Bi₂Mg₃Li₃CsSe₂ (space group I-4m2) / r²SCAN+rVV10 / B_0: 27 GPa
BeTe (space group F-43m) / r²SCAN, quasi-harmonic to first order / α_V/3 at 300 K (r2SCAN): 8.4 ×10⁻⁶ K⁻¹ / r2SCAN average linear TEC in the range 300–1000 K: 10.0 ×10⁻⁶ K⁻¹ / r2SCAN-calculated mean Grüneisen constant at 300 K: 0.96 / r2SCAN thermal pressure coefficient at 300 K: 1.45 MPa/K [measured: linear thermal expansion coefficient 7.66 10⁻⁶/K (300 K, handbook value)]
Sn₂CuIrRhZr₂Li (space group R3m) / AMSET without the carriers' screening of phonons (r²SCAN's bands fitted to HSE06's, with spin-orbit coupling) / AMSET-calculated hole mobility μ_h at 600 K: 14 cm² V⁻¹ s⁻¹ / peak thermoelectric power factor (PF) for holes calculated with AMSET at 600 K: 39.5 μW/(cm K²) / p-type Seebeck coefficient S (10¹⁹ cm⁻³, 600 K, AMSET): 525 μV K⁻¹ / p-type zT_max at 600 K for an assumed κ_lat: 1.23 / μ_h (AMSET, 600 K, second-best axis): 17 cm² V⁻¹ s⁻¹ / Fröhlich scattering rate for holes in the pristine material at 600 K: 94.8 per ps
Hf-Co-Cu-Sn compound Hf₂CoCuSn₂ (space group P-42c) / r2SCAN / net magnetic moment μ: 0.00 μB per atom
SnGe₄Te₅ (space group R3m), temperature: 600, bands: hse06, carriers: electrons, doping: 19 / phonons at Γ and the response to a field (r²SCAN+rVV10) / static dielectric constant used in AMSET: 108.9 / effective polar-optical-phonon (POP) energy: 18 meV
UNi₂Si₂ (uranium nickel silicide) (space group I4/mmm) / r2SCAN / D_calc: 9.15 g/cm3 / energy relative to competing phases: -87 meV per atom / atomization energy per atom: 5.52 eV per atom / electronic DOS g(E_F): 0.56 per eV per atom
ZrRhSi (space group P-62m), spin-orbit: if heavy / r2SCAN / α²F-weighted log-average phonon energy from r2SCAN, including any correction for SOC: 16.6 meV / r2SCAN London penetration depth λ_L in the clean limit, including any SOC correction: 91 nm / coherence length ξ of the defect-free superconductor from r2SCAN, with any correction for spin-orbit interaction: 68 nm / relative spread of the superconducting gap over the Fermi surface (r2SCAN, with any SOC correction): 60 % / r2SCAN λ⟨ω²⟩ with spin-orbit correction where applied: 283 meV²
wurtzite-stannite CdCu₂GeS₄ / r2SCAN / B_0: 76 GPa
LiMg₄Cu₄Ge₄ (lithium magnesium copper germanide) (space group P-43m) / r²SCAN+rVV10 / minimum plasma energy over polarizations: 5.91 eV / plasma frequency anisotropy ω_p,mid/ω_p,max along the principal axes: 1 / solar absorptance α_s (flat surface): 37 %
Cs2TlAs3P4 (space group Cmc21), (110) surface / r²SCAN+rVV10 / surface energy γ: 0.17 J m-2
Sr2EuNb4O8Te (space group P21/m) / r2SCAN / D_calc: 6.35 g/cm3 / energy relative to competing phases: 34 meV per atom / atomization energy per atom: 6.27 eV per atom
NaTaO₂ (sodium tantalum oxide) (space group P6₃/mmc), (0001) slab / r2SCAN / surface energy γ: 1.08 J m-2
Ta₅W₄B₂ (tantalum tungsten boride) (space group Cmmm) / r2SCAN / B_0: 273 GPa
HfSnS₃ (hafnium tin sulfide) (space group Pnma) / r²SCAN+rVV10 / B_0: 33 GPa
ThB12 (space group Fm-3m) / r2SCAN / B_0: 235 GPa
cadmoselite (CdSe) / r²SCAN+rVV10 / formation energy from the elements: -0.73 eV per atom [measured: formation enthalpy -136.4 kJ/mol, or -0.7068 eV/atom]
Ta₃S₄ (tantalum sulfide) (space group P6₃/m) / vdW-DF3-opt2 / formation energy from the elements: -1.08 eV per atom
K3Na3Ni4O8 (space group P1) / r2SCAN / formation energy from the elements: -1.39 eV per atom
TlHoTe₂ (thallium holmium telluride) (space group R-3m) / full matrix elements in PBEsol, on HSE06's bands / full-matrix-element electron mobility: 37 cm² V⁻¹ s⁻¹
pyrite-type MgTe2 (space group Pa-3), temperature: 300, mass of: Mg, mass: 60.0 / Boltzmann equation in r²SCAN+rVV10, with Mg's mass set to 60 / κ_l,avg (300 K, BTE, r2SCAN, mass of one element modified): 2.79 W/m-K / largest eigenvalue of κ_lat (r2SCAN, phonon BTE, T = 300 K, one element's mass altered): 2.79 W/m-K / minimum over directions of the lattice thermal conductivity κ_l at 300 K from r2SCAN Boltzmann transport with mass substitution on one element: 2.79 W/m-K / ratio of maximum to minimum directional lattice thermal conductivity at 300 K from the Boltzmann transport equation with r2SCAN and an altered atomic mass for one element: 1.00 / r2SCAN BTE isotope-pure κ_ph at T = 300 K, averaged over directions, with one element assigned a different mass: 2.84 W/m-K / mean fractional linewidth ⟨Γ/ω⟩ at T = 300 K from the phonon BTE (r2SCAN, one element assigned a different mass): 1.87 %
GdAlNb₂O₆ (gadolinium aluminum niobium oxide) (space group Ima2) / r2SCAN / largest atom-resolved magnetic moment: 6.82 μ_B / spontaneous magnetization: 0.00 T / E(lowest non-FM order) − E(FM): -1 meV per magnetic atom
LaNiSi (space group I41md) / r2SCAN / net magnetic moment μ: 0.00 μB per atom
Nb₄TaNi₄Sb₃O₂₄ (space group Cmm2) / r²SCAN+U / formation energy from the elements: -2.27 eV per atom
chalcopyrite CdSiAs2 (space group I-42d), start: r²SCAN, carriers: holes / G0W0 from r²SCAN, with spin-orbit coupling where it matters, averaged at 300 K, over all directions / avg. m_h* at the G0W0 level: 0.29 m_0
Mo-Pt compound MoPt₂ (space group Immm), (010) slab / r2SCAN / surface energy γ: 2.50 J m-2
alpha-Al₂ZnS₄ / HSE06 / computed E_g^dir: 3.50 eV / D_calc: 3.27 g/cm3 / energy relative to competing phases: -32 meV per atom [measured: density 3.3 g/cm³ (spinel)]
Nd3ON2 (space group P-3m1) / r2SCAN / D_calc: 7.90 g/cm3 / energy relative to competing phases: -6 meV per atom / electronic DOS g(E_F): 0.16 per eV per atom
ThOSe (space group P4/nmm), temperature: 300 / Boltzmann equation in r²SCAN+rVV10 / average lattice thermal conductivity at 300 K (r2SCAN+rVV10): 8 W/m-K / κ_lat along the lowest-conductivity axis (T = 300 K, BTE, r²SCAN): 4.87 W/m-K / ratio of maximum to minimum directional lattice thermal conductivity at 300 K from the Boltzmann transport equation with the r2SCAN functional: 1.97 / mean fractional phonon linewidth at T = 300 K from r²SCAN Boltzmann transport calculations: 1.08 % / relative coherence contribution to the lattice thermal conductivity at 300 K (BTE, r2SCAN): 1.42 %
theta-TaN (space group P-6m2), (20-21) surface / r2SCAN / surface energy γ: 3.25 J m-2
Sb₂O₉S₂ (space group C2) / PBEsol / D_calc: 4.08 g/cm3 / energy relative to competing phases: 16 meV per atom
BiHf₄S₃ (bismuth hafnium sulfide) (space group P-6m2) / r2SCAN / shear modulus: 62 GPa / modulus of elasticity in tension: 162 GPa
TaTiBaNaO₆ (space group R3m) / r²SCAN+rVV10 / net magnetic moment μ: 0.00 μB per atom